- Y3PSe2 in P-3m1: rMS-RPBEl density of states N(E) averaged over approximately EF ± 0.2 eV 0.381 states/eV per atom
- Mg2Zn3S4Se in Imm2, (100) surface, 7.8 Å film: BLYP (remark: doubtful: it includes the strain energy of another functional's geometry) surface formation energy 0.4 J/m²
- Al2NiRu2 in I4mm, neutral Al-on-Ru antisite (AlRu) (next to 8 Al, 1 Ni and 5 Ru), supercell size: 25 atoms: r2SCAN density of states N(E) averaged over approximately EF ± 0.4 eV 0.851 states/eV per atom
- magnesium thioaluminate (MgAl2S4) in I-42m: HSE06 B0 46 GPa
- Cu2ZnSiS4 in Pmn21: HSE06 atomic volume 18 Å³ per atom [measured: volume 18.26 Å³/atom (296 K, diffraction)]
- InAl2P3 in Cc, (010) surface, 17.8 Å film: WC (remark: doubtful: it includes the strain energy of another functional's geometry) surface formation energy 0.9 J/m²
- AuAsTe4 in C2/m, neutral native Te interstitial (Te(i)), supercell size: 36 atoms: r2SCAN density of states N(E) averaged over approximately EF ± 0.4 eV 0.477 states/eV per atom
- Zn2Fe in I4/mmm: LDA net magnetization 0.8 Bohr magnetons per atom
- Co3Ru3Ta2 in P4mm, neutral Co vacancy (VCo) (next to 6 Co, 2 Ru and 4 Ta), supercell size: 32 atoms: MVS density of states N(E) averaged over approximately EF ± 0.4 eV 1.143 states/eV per atom
- YPdAl5 in P4/mmm, neutral N interstitial, 28-atom cell, from the pure elements: PBEsol E_f -0.9 eV
- MnCr2Ti in F-43m, substitutional Sn impurity at the Cr site (SnCr) (next to 4 Cr and 4 Ti), on 1 of 16 sublattice sites: PBEsol density of states N(E) averaged over approximately EF ± 0.4 eV 0.764 states/eV per atom
- Sn3Ge2Si7 in P3m1, substitutional C impurity at the Si site (CSi) (site 7 of 7), on 1 of 21 sublattice sites: SevenNet-0 (machine-learned potential) substitution energy 1.7 eV
- TiZr2N2 in C2/m: HISS density of states N(E) averaged over approximately EF ± 0.2 eV 0.241 states/eV per atom
- Nb4O5 in P42/nmc, V substituting for Nb, 1 in 16: r²SCAN+SOC density of states N(E) averaged over approximately EF ± 0.4 eV 0.313 states/eV per atom
- (110) NiCoSi surface in Pnma, 8.8 Å thick: HSE06 net magnetization 0.5 Bohr magnetons per atom
- Zr4RhGa in I422, (100) surface, 9.9 Å film: HSE06 workfunction 3.3 eV
- PdZr3Hf3Sb2 in P31m, neutral Hf-on-Zr antisite (HfZr), supercell size: 27 atoms: SCAN+rVV10 density of states N(E) averaged over approximately EF ± 0.4 eV 0.636 states/eV per atom
- (010) Bi3AsSe2 surface in C2/c, 20.7 Å thick: PBEsol workfunction 3.9 eV
- GaAlFe2La4C2 in I4/mmm: LDA+SOC net magnetization 0.0 Bohr magnetons per atom
- La2Ni3GaGe4 in P-4m2, neutral Ge-on-Ni antisite (4-fold site), 30-atom cell: HSE06 density of states N(E) averaged over approximately EF ± 0.4 eV 0.268 states/eV per atom
- Cr2CeCSi2 in P4/mmm, neutral Ce vacancy (VCe), 24-atom supercell, referenced to the pure elements: HSE06 (remark: doubtful: it includes the strain energy of another functional's geometry) E_f 4.9 eV
- alpha-wolfram: r2SCAN lattice parameter a 3.168 Å, theoretical density 19.20 g/cc, average nearest-neighbor distance ⟨dNN⟩ 2.744 Å, average nearest-neighbor distance around W (CN = 8) 2.744 Å [measured: a = 3.16 Å (powder, Debye-Scherrer X-ray diffraction), density 19.3 g/cm³ (bulk)]
- (101) AlGaCu surface in P4/nmm, 9.9 Å thick: r2SCAN workfunction 4.2 eV
- Y2Mg3 in P4/mmm, neutral Mg vacancy (VMg) (site 3 of 4), supercell size: 40 atoms: HSE06 density of states N(E) averaged over approximately EF ± 0.4 eV 0.689 states/eV per atom
- HgIn2Te2 in P-1, substitutional Cd impurity at the In site (CdIn) (next to 2 Hg and 4 Te), on 1 of 12 sublattice sites: HSE06 density of states N(E) averaged over approximately EF ± 0.4 eV 0.297 states/eV per atom
- (10-10) Sn2Ru3Sc surface in P-3m1, 11.7 Å thick: BEEF-vdW density of states N(E) averaged over approximately EF ± 0.2 eV 0.602 states/eV per atom
- Pd2PtMg in P4/mmm, substitutional Au impurity at the Pd site (AuPd), on 1 of 16 sublattice sites: r2SCAN lattice parameter a 3.964 Å, unit-cell parameter c 3.885 Å, ⟨dNN⟩ (dopant site, 12-fold coordination) 2.803 Å, atomic volume change ΔΩ/Ω0 0.528 %
- Hg3Cd3S5Se in P1, neutral native S interstitial (S(i)), 36-atom supercell, referenced to the pure elements: PET-MAD-S 1.6+D3(BJ) (machine-learned potential) E_f 1.2 eV
- antiperovskite Sc3InN in Pm-3m: HSEsol density of states N(E) averaged over approximately EF ± 0.4 eV 0.388 states/eV per atom
- BiPd2 in Cmc21: r2SCAN atomic volume 19 Å³ per atom
- LaGaTeS in Pm: r2SCAN mh* (harmonic average over directions) 0.435 m0, shear modulus (VRH average) 28.23 GPa, E_VRH 69.82 GPa, ν_VRH 0.236, polycrystalline longitudinal sound velocity 3.766 km/s, aggregate shear-wave velocity VS 2.212 km/s
- Y6PAs5 in C2/m, neutral As vacancy (VAs) (site 1 of 3), 36-atom supercell, referenced to the pure elements: r2SCAN E_f 3.7 eV